HfZrN2(110) (No. 123), thickness t = 11.3 Å | PW91 | vacuum work function 2.29 eV
MoSeTe (No. 164), 2D form, 2-layer | HSE06@PBE | ionization potential 4.26 eV
CsKSe (F-43m), (110) surface, 5.7 Å film | WC (remark: doubtful: it includes the strain energy of another functional's geometry) | γ_surf 0.16 J/m^2
Na2CoRuO4 (No. 12) | PET-OMat-S (machine-learned potential) | VRH shear modulus G 41.74 GPa | VRH Young's modulus 109.0 GPa | Poisson's ratio (Voigt–Reuss–Hill average) 0.306 | polycrystalline longitudinal elastic wave velocity v_l 5.431 km/s | shear sound speed (polycrystalline) 2.873 km/s | Debye temperature (elastic) 428.8 K
AlGaN2, 2D form | DFT-r2SCAN (remark: doubtful: the cell and its end members may not have kept one structure) | mixing enthalpy ΔH_mix with respect to AlN and GaN in the same 2D structure 3.190 meV atom⁻¹
In2NAs (No. 160) | DFT (LDA) | N(E) within ~0.4 eV of E_F 0.194 states/eV per atom
hafnium(III) nitride (HfN) (No. 194) | PET-OMAD-S (machine-learned potential) | cell volume per atom 11.3 A^3/atom [measured: HfN (Fm-3m): volume 11.53 Å³/atom (diffraction)]
Ti6GaAl5(001) (No. 12), thickness t = 11.8 Å | PW91 | N(E) within ~0.2 eV of E_F 0.880 states/eV per atom
Si3Ge2Sn (No. 156), neutral V(Sn), 24-site supercell | DFT-r2SCAN | N(E) within ~0.4 eV of E_F 0.253 states/eV per atom
orthorhombic ferrous disulfide(001), thickness t = 6.8 Å | DFT-PBE (remark: doubtful) | average nearest-neighbor distance ⟨d_NN⟩ 2.144 angstrom | distance between the top and bottom atomic planes of the slab 5.171 angstrom | closest atom–atom distance 2.093 angstrom
AuGaSeTe(11-20) (No. 160), thickness t = 8.6 Å | rVV10 | EA 4.38 eV
Cs2PdPt2Se4 (Fmmm) | HSE06@PBE | calculated energy gap 1.69 eV
MgSnO2 (No. 8), N(O) (site 5 of 6), 1 of 16 replaced | PBE+D3(BJ) | total magnetic moment per cell 1 μ_B | highest spin moment of any atom 0.201 μ_B
rhombohedral elemental bismuth(0001), thickness t = 11.6 Å | DFT-PBEsol (remark: doubtful) | N(E) within ~0.2 eV of E_F 0.103 states/eV per atom
Bi2Sb2S3Te2Se (No. 8) | PBE+D3(BJ) | cell volume per atom 27.0 A^3/atom
Ga3Nb3N8 (No. 6), Ge(Ga) (site 2 of 3), 1 of 6 replaced | MACE-MPA-0 (machine-learned potential) | substitution energy 0.96 eV
lanthanum copper oxyselenide (LaCuOSe) (No. 129), Ti(La), 1 of 8 replaced | DFT-PBEsol | substitution energy 2.70 eV
W2MoCrN4 (No. 8) | DFT-HSE06 | calculated energy gap 0.00 eV
AgCuIn4 (I422) | MACE-MPA-0 (machine-learned potential) | VRH shear modulus G 11.93 GPa | VRH Young's modulus 33.33 GPa | stiffness matrix element C11 73.26 GPa | stiffness matrix element C12 46.89 GPa | stiffness matrix element C13 41.85 GPa | stiffness matrix element C33 75.36 GPa
A-type yttrium sesquioxide(0001) (No. 164), thickness t = 17.7 Å | DFT (LDA) | calculated energy gap 4.33 eV [measured: bulk Y2O3 (Ia-3): band gap 5.6 eV (approximate)]
3R-tungsten(IV) sulfide, 2D form, 4-layer | PET-MAD-S 1.6+D3(BJ) (machine-learned potential) | cleavage energy 0.54 J/m^2
TiSiC2 (No. 8), P(C) (site 3 of 10), 1 of 20 replaced | DFT-r2SCAN | substitution energy 1.55 eV
alpha-TiPt(100), thickness t = 11.6 Å | DFT-PBE | vacuum work function 4.22 eV
TaMoN2(10-10) (No. 164), thickness t = 10.0 Å | DFT-PBE | average nearest-neighbor distance ⟨d_NN⟩ 2.148 angstrom | distance between the top and bottom atomic planes of the slab 8.802 angstrom | closest atom–atom distance 2.098 angstrom
TaMoS4 (No. 187), W(Mo), 1 of 4 replaced | r²SCAN+rVV10 | substitution energy 0.21 eV
Bi4Sb2Te9 (No. 12), 2D form, layer count 1 | PBE+D3(BJ) | calculated energy gap 0.85 eV
CoCu (No. 164) | DFT-PBEsol | N(E) within ~0.2 eV of E_F 0.578 states/eV per atom | Fermi velocity averaged over the Fermi surface 4.476 10⁵ m/s | spin polarization near E_F -44.21 % | VRH shear modulus G 79.55 GPa | VRH Young's modulus 209.9 GPa | stiffness matrix element C11 323.1 GPa
Mg3ZnO4 (P4/mmm), (110) surface, 8.5 Å film | DFT-PBE | calculated smallest direct gap 2.693 eV
ZrO2 (Pca21), (100) surface, 7.9 Å film | PET-MAD-S 1.6 (machine-learned potential) (remark: doubtful: a label or description may not fit the structure that was computed) | γ_surf 1.42 J/m^2 [measured: ZrO2 (monoclinic, P21/c): mean surface energy 2.9 J/m² (surface enthalpy, hydrated surface, averaged over facets, calorimetry on nanoparticles)]
AlIn2N3 (No. 36) | PET-OMAD-S (machine-learned potential) | E_mix (ref. InN and AlN, both P63mc) 6.813 meV atom⁻¹
BiSbSeTe2 (No. 160) | r²SCAN+D3(BJ) | m_e* 0.10 m_e
Mg4AsBr3Cl2 (P-62m) | PET-OMAD-S+D3(BJ) (machine-learned potential) | stiffness matrix element C44 17.21 GPa | highest Γ-point phonon frequency of the simulation cell 323.2 cm⁻¹ | E_mix (ref. Mg4AsCl5 and Mg4AsBr5, both P-62m) -11.31 meV atom⁻¹ | Poisson's ratio (Voigt–Reuss–Hill average) 0.371 | polycrystalline longitudinal elastic wave velocity v_l 3.916 km/s | shear sound speed (polycrystalline) 1.772 km/s